Simulation summary

crystal; space group; case; functional; average volume per atom [Å³ per atom]; lab value
chalcopyrite ZnGeP2; I-42d; -; DFT (PBEsol); 19.8; volume = 20.05 Å³/atom (diffraction)
In5AsSb4; I-4, tetragonal; -; DFT (PBEsol); 33.3; -
AlB3P3As; Cm, monoclinic; -; DFT (r2SCAN); 14.3; -
tetrafluorosilane; C2/c, monoclinic; (001) in-plane biaxial strain of +2%; rVV10; 14.3; unstrained SiF4 (I-43m): volume = 15.83 Å³/atom (diffraction)
Ga8TeSe4S3; P3m1, trigonal; (0001) in-plane biaxial strain of -0.8%; rev-vdW-DF2; 24.1; -
L21 Ni2CuSn; -; +2% uniaxial deformation along [110]; DFT (r2SCAN); 13.0; unstrained Ni2CuSn (Fm-3m): volume = 13.05 Å³/atom (diffraction)
Be2Zn3S5; R3m, rhombohedral; pressurized to 2.5 GPa; DFT (PBEsol); 16.7; -
InGaNSb; P3m1, trigonal; pressurized to 12 GPa; MACE-MPA-0 (machine-learned potential); 17.8; -
NaCl-type plutonium monobismuthide; -; -; MACE-MPA-0 (machine-learned potential); 33.7; -
IrRhZnGa; F-43m; -; hybrid DFT (HSE06); 13.5; -
germanium(IV) sulfide; I-42d, tetragonal; (100) in-plane biaxial strain of -1%; PBEsol+D3(BJ); 21.2; unstrained GeS2 (I-42d): volume = 22.88 Å³/atom (diffraction)
MoNi2Ga; P4/mmm, tetragonal; -; MACE-MPA-0 (machine-learned potential); 12.7; -
Fr2AgCl6; Fm-3m, cubic; -; PET-MAD-S 1.6 (machine-learned potential); 30.1; -
Nb3S4Se2; P3m1, trigonal; -; r2SCAN+D3(BJ); 20.8; -
Lu5Se4S; I4/mmm, tetragonal; (001) in-plane biaxial strain of -2%; DFT (PBEsol); 20.4; -
Mg2Ir2Ga3; C2/m; +1.2% biaxial strain in the (001) plane; DFT (r2SCAN); 17.1; -
TaTi; P4/nmm; -1.5% biaxial strain in the (100) plane; SevenNet-l3i5 (machine-learned potential); 17.6; -
Lu3O4Br; P4/mmm, tetragonal; -; PET-MAD-S 1.6 (machine-learned potential); 16.1; -
Hg2MnPN4; Fmm2; -; DFT (PBEsol); 12.6; -
MgScZr; I4mm, tetragonal; -; DFT (r2SCAN); 23.4; -
Pb3ZnS4; Pmm2, orthorhombic; -; DFT (r2SCAN); 25.5; -
Pt5Cu3; Cmmm; -; GAM; 14.7; -
Ge3Sn3Si2; Cm, monoclinic; (001) in-plane biaxial strain of +0.5%; hybrid DFT (HSE06); 26.3; -
Ti4FeRh; P4/mmm, tetragonal; -; SevenNet-0 (machine-learned potential); 15.0; -